{"formula": "Al4Ir15", "sg": "#123", "xc": "DFT-PBEsol", "N(E) within ~0.4 eV of E_F [states/eV per atom]": 0.950}
{"formula": "PtS2", "sg": "#205", "xc": "optB88-vdW", "N(E) within ~0.4 eV of E_F [states/eV per atom]": 0.713, "G_H [GPa]": 44.36, "VRH Young's modulus [GPa]": 119.6, "ΔE vs. 1T structure [meV atom⁻¹]": 250.1}
{"formula": "ScBN2", "sg": "#187", "xc": "r2SCAN+rVV10", "N(E) within ~0.4 eV of E_F [states/eV per atom]": 0.249}
{"formula": "ReMnCa3Se7", "sg": "#107", "xc": "DFT-PBE", "N(E) within ~0.4 eV of E_F [states/eV per atom]": 0.485, "DOS spin polarization near E_F [%]": 0.27, "maximum local spin moment [Bohr magnetons]": 3.799}
{"formula": "Al7Au3Lu", "sg": "#167", "case": "uniaxial [11-20] strain of -1%", "xc": "DFT-PBE", "N(E) within ~0.4 eV of E_F [states/eV per atom]": 0.196, "strain energy [meV atom⁻¹]": 0.722, "axial stress under uniaxial loading (tensile positive) [GPa]": -1.320}
{"formula": "Fe4MnNb", "sg": "#187", "xc": "DFT-PBE", "N(E) within ~0.4 eV of E_F [states/eV per atom]": 1.043, "DOS spin polarization near E_F [%]": 2.48, "maximum local spin moment [Bohr magnetons]": 3.247}
{"formula": "Cr5Se8", "sg": "#164", "case": "pressurized to 2 GPa", "xc": "DFT-PBE", "N(E) within ~0.4 eV of E_F [states/eV per atom]": 0.452, "DOS spin polarization near E_F [%]": 67.54, "maximum local spin moment [Bohr magnetons]": 2.705}
{"formula": "NbTaVC3", "sg": "#12", "case": "C2/m-ordered, unlike-pair fraction 67%", "xc": "DFT-PBEsol", "N(E) within ~0.4 eV of E_F [states/eV per atom]": 0.392}
{"formula": "TiMoN2", "sg": "P63/mmc", "xc": "DFT-PBE", "N(E) within ~0.4 eV of E_F [states/eV per atom]": 0.545}
{"formula": "TaNbCo4", "sg": "R-3m", "case": "spins alternating (11-20) planes", "xc": "DFT-PBEsol", "N(E) within ~0.4 eV of E_F [states/eV per atom]": 1.469, "DOS spin polarization near E_F [%]": -6.27, "maximum local spin moment [Bohr magnetons]": 0.266, "energy relative to the ferromagnetically initialized state [meV per Co atom]": -0.02}
{"formula": "TiWTa4C6", "sg": "#12", "case": "(100) in-plane biaxial strain of +2.4%, no out-of-plane cell relaxation", "xc": "revTPSS", "N(E) within ~0.4 eV of E_F [states/eV per atom]": 0.345}
{"formula": "Bi2Sc2AsCl", "sg": "#156", "xc": "optB88-vdW", "N(E) within ~0.4 eV of E_F [states/eV per atom]": 0.764}
{"formula": "simple cubic Ge", "xc": "PBE+SOC", "N(E) within ~0.4 eV of E_F [states/eV per atom]": 0.482}
{"formula": "TaVO4", "sg": "Cmmm", "xc": "rSCAN", "remark": "not the ground state; doubtful", "N(E) within ~0.4 eV of E_F [states/eV per atom]": 0.562}
{"formula": "GeSe", "sg": "#194", "xc": "SCAN", "N(E) within ~0.4 eV of E_F [states/eV per atom]": 0.141}
{"formula": "Ti3NbO8", "sg": "#12", "case": "(001) plane strained biaxially by +2.4%", "xc": "GFN1-xTB (tight binding)", "N(E) within ~0.4 eV of E_F [states/eV per atom]": 0.411, "strain energy [meV atom⁻¹]": 8.441, "average of the two in-plane principal stresses (tension taken as positive) [GPa]": 5.784}
{"formula": "MoW2N3", "sg": "#156", "xc": "DFT-PBE", "N(E) within ~0.4 eV of E_F [states/eV per atom]": 0.695}
{"formula": "MnCuSb", "sg": "#119", "xc": "DFT-PBE", "N(E) within ~0.4 eV of E_F [states/eV per atom]": 0.376, "maximum local spin moment [Bohr magnetons]": 3.806, "lab value": "MnCuSb (cubic half-Heusler, F-43m): ordered moment = 3.9 μB (for Mn)"}
{"formula": "Ge2InGa3S8", "sg": "#21", "case": "at the lattice parameters of Ge2BiGa3S8", "xc": "DFT-PBEsol", "N(E) within ~0.4 eV of E_F [states/eV per atom]": 0.271}
{"formula": "AlBAs2", "sg": "#8", "xc": "DFT-r2SCAN", "N(E) within ~0.4 eV of E_F [states/eV per atom]": 0.128}
{"formula": "PbWSi2O8", "sg": "#47", "case": "pressurized to 7.5 GPa", "xc": "DFT (LDA)", "N(E) within ~0.4 eV of E_F [states/eV per atom]": 0.308}
{"formula": "Ta3Hf3BC5", "sg": "#8", "case": "(001) plane strained biaxially by +1.6%", "xc": "DFT-r2SCAN", "N(E) within ~0.4 eV of E_F [states/eV per atom]": 0.247}
{"formula": "Mo2Re2S7Se", "sg": "P3m1", "xc": "DFT-r2SCAN", "N(E) within ~0.4 eV of E_F [states/eV per atom]": 0.423}
{"formula": "Au7Pd3Sn2Bi3", "sg": "P3m1", "xc": "rev-vdW-DF2", "N(E) within ~0.4 eV of E_F [states/eV per atom]": 0.399}